Simulation summary

HSE06 gives Ba2 Ga1 O6 Sb1 (Fm-3m, #225) a theoretical Eg^dir of 2.14 eV, a theoretical band gap including spin-orbit coupling of 2.14 eV and a theoretical SOC-corrected minimum direct gap of 2.14 eV.

HSE06 predicts that Cl8 Pt1 S2 (P21/c, #14) has a theoretical Eg^dir of 3.01 eV, a theoretical band gap including spin-orbit coupling of 2.98 eV and a theoretical SOC-corrected minimum direct gap of 3.01 eV.

HSE06 gives Ac1 F6 H2 Rb1 (C2/c, #15) a theoretical Eg^dir of 8.90 eV, a theoretical band gap including spin-orbit coupling of 8.82 eV and a theoretical SOC-corrected minimum direct gap of 8.82 eV.

HSE06 gives MgNb2O6 (C2/m) a theoretical Eg^dir of 5.51 eV and a theoretical band gap including spin-orbit coupling of 5.50 eV. Experimentally, MgNb2O6 (Pbcn) has an optical gap of 4.2 eV (single crystal, 15 K, optical absorption edge).

HSE06 predicts that ordered CsNa0.5Li1.5Sb (Pm, #6) has a theoretical Eg^dir of 1.32 eV, a theoretical band gap including spin-orbit coupling of 1.25 eV and a theoretical SOC-corrected minimum direct gap of 1.25 eV.

HSE06 gives the gadolinium iron oxide Gd3FeO6 (Cmc21, #36) a theoretical Eg^dir of 4.45 eV.

r²SCAN gives Ge1 S1 (P212121, #19) a theoretical Eg^dir of 1.42 eV. In experiments on Ge1 S1 (Pnma), the smallest direct gap is 1.6 eV (single crystal, room-temperature absorption).

r2SCAN+rVV10 gives C10H14CoN8O2 (C2/m, #12) a theoretical Eg^dir of 1.58 eV.

HSE06 gives CsH2F (Pmmn) a theoretical Eg^dir of 6.66 eV and a theoretical band gap including spin-orbit coupling of 6.63 eV.

r²SCAN gives YScGeO5 (C2/c) a theoretical Eg^dir of 4.31 eV.

HSE06 predicts that Ca3OSe2 (C2/c) has a theoretical Eg^dir of 3.83 eV, a theoretical band gap including spin-orbit coupling of 3.73 eV and a theoretical SOC-corrected minimum direct gap of 3.73 eV.

HSE06 gives the sodium strontium uranium sulfide Na3Sr2US6 (C2/m, #12) a theoretical Eg^dir of 2.87 eV.

r2SCAN+U gives Cu6SnO8 (Fm-3m) a theoretical Eg^dir of 1.27 eV and a theoretical band gap including spin-orbit coupling of 1.18 eV.

HSE06 gives H6 Ir1 Na2 O6 (P-1, #2) a theoretical Eg^dir of 2.03 eV.

HSE06 predicts that H6 O16 S4 Yb1 (P-1, #2) has a theoretical Eg^dir of 3.02 eV.

HSE06 gives the francium copper vanadium fluoride FrCuVF6 (Imma, #74) a theoretical Eg^dir of 2.80 eV and a theoretical band gap including spin-orbit coupling of 2.78 eV.

HSE06 predicts that PtC2N2H8Cl2 (P-1, #2) has a theoretical Eg^dir of 3.31 eV, a theoretical band gap including spin-orbit coupling of 3.22 eV and a theoretical SOC-corrected minimum direct gap of 3.23 eV.

HSE06 gives C12H12Cu2O4S4 (P21/c, #14) a theoretical Eg^dir of 2.90 eV and a theoretical band gap including spin-orbit coupling of 2.86 eV.

HSE06 gives Cs3NpPu2Se6 (C2/m) a theoretical Eg^dir of 1.91 eV.

HSE06 predicts that the cesium lithium lead oxide Cs2Li14Pb3O14 (Immm, #71) has a theoretical Eg^dir of 3.59 eV, a theoretical band gap including spin-orbit coupling of 3.40 eV and a theoretical SOC-corrected minimum direct gap of 3.61 eV.

HSE06 gives the potassium zinc phosphide K2Zn5P4 (Cmcm, #63) a theoretical Eg^dir of 2.08 eV and a theoretical band gap including spin-orbit coupling of 1.66 eV.

HSE06 gives Cl2 F4 Rb2 W1 (C2/m, #12) a theoretical Eg^dir of 2.52 eV.

HSE06 gives C12H10Co2O11S2 (C2/c, #15) a theoretical Eg^dir of 3.48 eV.

HSE06 gives the molybdenum sulfide MoS2 (P-6m2, #187) a theoretical Eg^dir of 2.10 eV and a theoretical band gap including spin-orbit coupling of 1.53 eV.